First-principles data

[MACE-MPA-0 (machine-learned potential)] Cr3C2 (Pnma): formation energy = -0.17 eV/atom [measured: formation enthalpy = -87.8 kJ/mol (orthorhombic, 298 K)]
[GFN1-xTB (tight binding)] gamma-CuBr (F-43m, cubic): elastic constant C44 = 16.91 GPa, Poisson's ratio (Hill average) = 0.393, longitudinal speed of sound in a polycrystal = 3.704 km/s, transverse speed of sound in a polycrystal = 1.553 km/s, elastic Debye temperature = 180.1 K [measured: C44 = 14.7 GPa, longitudinal speed of sound = 3.33 km/s (single crystal, low temperature, resonant Brillouin scattering), Debye temperature = 163 K (from elastic constants, from the elastic constants measured by Hanson et al.)]
[MACE-MPA-0 (machine-learned potential)] Zn2Sn2GeO8 (C2/m): volume = 12.9 Å³/atom
[r²SCAN+rVV10] GeBiSbTe4 (R-3m, rhombohedral), +2% [1-100] uniaxial strain: hole mass (harmonic mean over directions) = 0.080 m_e
[GFN1-xTB (tight binding)] B2NP (R3m, rhombohedral), (11-20)-plane biaxial strain: +0.8% (remark: without LO-TO splitting): highest zone-center phonon = 933 cm-1
[GGA-PBEsol] TaNbCN (P3m1, trigonal): lowest optical phonon at the zone centre (negative if imaginary) = 92.96 cm⁻¹
[PBE+D3(BJ)] Si8C7Ge (Pm, monoclinic), (001)-plane biaxial strain: -1%: density of states within about 0.4 eV of the Fermi level = 0.092 states/eV per atom
[GGA-PBE] ordered Sn0.5Si0.5O2 (P2, monoclinic), -3% [010] uniaxial strain (remark: doubtful): hole mass (harmonic mean over directions) = 5.910 m_e
[rev-vdW-DF2] MoTiSe2Te2 (P3m1, trigonal): density of states within about 0.2 eV of the Fermi level = 0.389 states/eV per atom
[PET-MAD-S 1.6 (machine-learned potential)] PbSnSTe (C2/m): volume = 29.6 Å³/atom
[GGA-PBEsol] Nb4VC5 (R-3m, rhombohedral): volume = 10.6 Å³/atom
[PBE+D3(BJ)] VCl2 (C2/m, monoclinic), (001) biaxial strain, ε∥ = +2.25%, ε⊥ = 0: largest spin moment on one atom = 2.409 μB, energy relative to the unstrained cell = 3.732 meV/atom, mean in-plane stress, positive in tension = 1.840 GPa
[HSE06@PBE] TaNbO5 (Pm, monoclinic), +2% [001] uniaxial strain: calculated smallest direct gap = 4.488 eV
[rSCAN] CoNiSi4 (I41/amd, tetragonal), -0.8% [110] uniaxial strain: density of states within about 0.4 eV of the Fermi level = 0.180 states/eV per atom
[MACE-MPA-0 (machine-learned potential)] CdPbSe2 (R-3m, rhombohedral): formation energy = -0.53 eV/atom
[PET-MAD-S 1.6+D3(BJ) (machine-learned potential)] CaZnAsI (R3m) (remark: doubtful: it relaxed to a cell whose proportions differ from the given one's by over 8%): lowest optical phonon at the zone centre (negative if imaginary) = 65.38 cm⁻¹
[GGA-PBE] TaN (P63mc, hexagonal) (remark: doubtful): mean Fermi velocity = 2.879 10⁵ m/s
[GGA-PBEsol] PtTl4 (Im-3m, cubic), 2 GPa: density of states within about 0.2 eV of the Fermi level = 0.579 states/eV per atom
[PET-MAD-S 1.6 (machine-learned potential)] LaAg3Si2 (P6/mmm, hexagonal): volume = 19.7 Å³/atom
[r2SCAN meta-GGA] ordered Ge0.4Si0.6 (R3m, rhombohedral), (0001)-plane biaxial strain: +2%: calculated band gap = 0.60 eV
[LAK] Zn5S3SeTe (Imm2, orthorhombic), (001)-plane biaxial strain: -1%: calculated smallest direct gap = 1.819 eV
[r2SCAN meta-GGA] kesterite-type Cu2ZnGeTe4, (001)-plane biaxial strain: +1.6%: strain normal to the (001) plane = -1.769 %
[GGA-PBE] ordered W0.5Mo0.5Se2, 2D sheet, biaxial strain ε∥ = +1.6%: ionization potential = 5.28 eV
[GLLB-SC] ordered Hg0.5Zn0.5S (P63mc, hexagonal), 4.5 GPa: calculated smallest direct gap = 1.387 eV
[GGA-PBE] K2ZrMoS6 (P4/mmm), at 6 GPa (remark: doubtful): density of states within about 0.2 eV of the Fermi level = 0.450 states/eV per atom
[GGA-PBEsol] SrAl2ZrO6 (R32, rhombohedral): lattice constant a = 5.251 Å, lattice constant c = 12.72 Å, density = 5.393 g/cm³, mean distance to the nearest neighbour = 1.952 Å
[r2SCAN meta-GGA] HfSiC2 (P63mc): electron effective mass = 0.36 m_e
[PET-OMAD-S (machine-learned potential)] CuBiS2 (Pnma, orthorhombic), +3% [100] uniaxial strain: energy relative to the unstrained cell = 4.077 meV/atom, uniaxial stress, positive in tension = 1.974 GPa
[r²SCAN+rVV10] Zr2S3Se, sheet, on the lattice of Sn2S3Se: electron affinity = 5.28 eV
[MACE-MPA-0 (machine-learned potential)] Na3CuI4 (R-3m, rhombohedral), 0.5 GPa: volume = 30.7 Å³/atom
[r2SCAN meta-GGA] ordered In0.5Al0.5Sb (Amm2, orthorhombic), [100], [010] shear strain component = +4.5% (remark: doubtful): energy relative to the unstrained cell = 4.896 meV/atom
[PET-MAD-S 1.6 (machine-learned potential)] Au2In (Amm2, orthorhombic), (001)-plane biaxial strain: +3%: energy relative to the unstrained cell = 3.978 meV/atom, mean in-plane stress, positive in tension = 1.115 GPa